{"compound": "half-Heusler PtYSb", "method": "r2SCAN meta-GGA", "calculated band gap [eV]": 0.46, "expt.": "band gap 0.16 eV (high-temperature resistivity)"}
{"compound": "AuCuSiTe3", "space_group": "Cm, No. 8", "method": "HSE06 hybrid DFT", "calculated band gap [eV]": 0.82}
{"compound": "In2Cs2O3", "space_group": "P213, No. 198", "method": "DD-r2SCANH with spin-orbit coupling", "calculated band gap [eV]": 4.46}
{"compound": "SrLa2C6", "space_group": "R-3m", "method": "HSE06 hybrid DFT", "calculated band gap [eV]": 0.00}
{"compound": "Ho2Rh3Ge", "space_group": "R-3m", "method": "r2SCAN meta-GGA", "remark": "4f levels left out", "calculated band gap [eV]": 0.00}
{"compound": "VCuTlCs2Te4", "space_group": "Pna21, No. 33", "method": "HSE06 hybrid DFT", "calculated band gap [eV]": 1.27}
{"compound": "IrScSeS2", "space_group": "Pnma, No. 62", "method": "r2SCAN meta-GGA", "calculated band gap [eV]": 1.17}
{"compound": "CaSnW2O8", "space_group": "C2", "method": "r2SCAN+U", "calculated band gap [eV]": 2.73}
{"compound": "zinc-blende MgS", "method": "HSEsol", "calculated band gap [eV]": 4.45}
{"compound": "CuHgCdInTe4", "space_group": "I-4", "method": "r2SCAN meta-GGA", "calculated band gap [eV]": 0.31}
{"compound": "WScC2", "space_group": "I41/amd, No. 141", "method": "DFT (PBEsol)", "calculated band gap [eV]": 0.00}
{"compound": "BiAgCa2", "space_group": "Fm-3m, No. 225", "method": "HSE06 hybrid DFT", "remark": "without spin-orbit coupling", "calculated band gap [eV]": 0.00}
{"compound": "PbCd", "space_group": "I41md, No. 109", "method": "r2SCAN meta-GGA", "calculated band gap [eV]": 0.00}
{"compound": "Sn4Tl3CsTeS5", "space_group": "P21, No. 4", "method": "r2SCAN+rVV10", "calculated band gap [eV]": 1.23}
{"compound": "SnGaInMgP4", "space_group": "I-4, No. 82", "method": "HSE06 hybrid DFT", "calculated band gap [eV]": 1.96}
{"compound": "Cr5B3", "space_group": "I4/mcm", "method": "r2SCAN meta-GGA", "calculated band gap [eV]": 0.00, "expt.": "band gap 0 eV (metallic, no gap)"}
{"compound": "Mo2MgN2S2", "space_group": "P-3m1, No. 164", "method": "HSE06 hybrid DFT", "calculated band gap [eV]": 1.41}
{"compound": "Zn2MgN2", "space_group": "P-3m1, No. 164", "method": "HSE06 hybrid DFT", "calculated band gap [eV]": 1.45}
{"compound": "PbSr3SeS3", "space_group": "P4/mmm, No. 123", "method": "G0W0 with spin-orbit coupling", "calculated band gap [eV]": 1.50}
{"compound": "Ag2SiO3", "space_group": "Cmc21", "method": "DD-r2SCANH with spin-orbit coupling", "calculated band gap [eV]": 2.51}
{"compound": "BiZn(OH)Te2·5H2O", "space_group": "Cm", "method": "HSE06 hybrid DFT", "calculated band gap [eV]": 1.72}
{"compound": "CuO", "space_group": "Pbam, No. 55", "method": "r2SCAN+U", "calculated band gap [eV]": 0.91}
{"compound": "ordered Hf0.5Zr0.5N", "space_group": "R-3m, No. 166", "method": "HSE06 hybrid DFT", "calculated band gap [eV]": 0.00}
{"compound": "Cs2LiVO4", "space_group": "Cmc21", "method": "DD-RSH-CAM with spin-orbit coupling", "calculated band gap [eV]": 8.14, "expt.": "optical gap 3.7 eV (at an unstated temperature, by diffuse reflectance, on a polycrystalline sample)"}